Calculated properties

formula	space group	case	functional	remark	calculated energy band gap [eV]	experimental value
Mn3Nb2V	P4/mmm, #123	in the unit cell of TaNb2Mn3	hybrid DFT (HSE06)	-	0.0	-
MgSr2S3	P-3m1, #164	-	hybrid DFT (HSE06)	-	3.5	-
SnCaBa2S4	P2/m, #10	-	DD-r2SCANH	-	2.6	-
IrTa	Cmmm, #65	in the unit cell of VIr	optB86b-vdW	-	0.0	-
Bi2OS2	P4/nmm	+3% biaxial strain in the (110) plane	HSE06+D3	-	1.2	Bi2OS2 (P4/nmm): optical gap 0.99 eV (from a Tauc plot that assumes a direct transition, at an unstated temperature, by diffuse reflectance, on a powder)
PbRbSbCl6	P312, #149	external pressure of 1.5 GPa	hybrid DFT (HSE06)	-	3.8	-
CaAl2TiO6	R3	-	vdW-DF-cx	-	3.3	-
Al2CuAsTe2	I-4m2, #119	-	evGW0@r2SCAN	-	1.5	-
zinc-blende MgSe	F-43m	-	GLLB-SC	-	5.0	band gap 4.0 eV (zincblende)
HfZrPtSe6	P3m1	-0.5% biaxial strain in the (0001) plane	rev-vdW-DF2	doubtful: the gap is so narrow that the bands may be crossed or inverted	0.1	-
HP3-silicon disulfide	-	ε_biax = -0.8% in the (001) plane	DFT (PBEsol)	-	2.8	-
ZrOSe	P4/nmm	-	rev-vdW-DF2	-	0.6	-
AlW	P-6m2, #187	in the unit cell of TiAl	DFT (PBEsol)	-	0.0	-
β-lead monoxide	Pbcm, #57	ε_biax = +1% in the (100) plane	hybrid DFT (HSE06)	-	3.0	unstrained PbO (massicot, Pbcm): band gap 2.8 eV
As4SiS8	F-43m, #216	external pressure of 1 GPa	DD-PBE0	-	1.5	-
ZrTiNi4Si4	Cmmm	-	hybrid DFT (HSE06)	-	0.0	-
Cu2SiS3	Imm2	-2.25% biaxial strain in the (010) plane	DD-PBE0	-	1.3	unstrained Cu2SiS3 (phase not stated): band gap 2.56 eV
B20 RuGe	-	uniaxially strained by +1% along [111]	evGW@r2SCAN	doubtful	0.3	unstrained RuGe (B20 cubic, P213): band gap 0.15 eV (ceramic, electrical resistivity)
PbSn2Te3	P6322, #182	-	hybrid DFT (HSE06)	-	0.0	-
Ga3B2NAs4	R3m, #160	-	DFT (LDA)	-	0.0	-
wurtzite gallium(III) phosphide	P63mc, #186	ε_biax = +0.5% in the (11-20) plane	r2SCAN+D3(BJ)-ATM	-	1.7	GaP (wurtzite, P63mc): band gap 2.13 eV (nanostructure, 4 K)
InAg2Lu	I4/mmm, #139	-	HISS	-	0.0	-
Nb2Ru	P-3m1	at 8 GPa	DFT (PBEsol)	-	0.0	-
FrCsAt2	P4/mmm	+1.6% biaxial strain in the (001) plane	SCAN0	-	4.4	-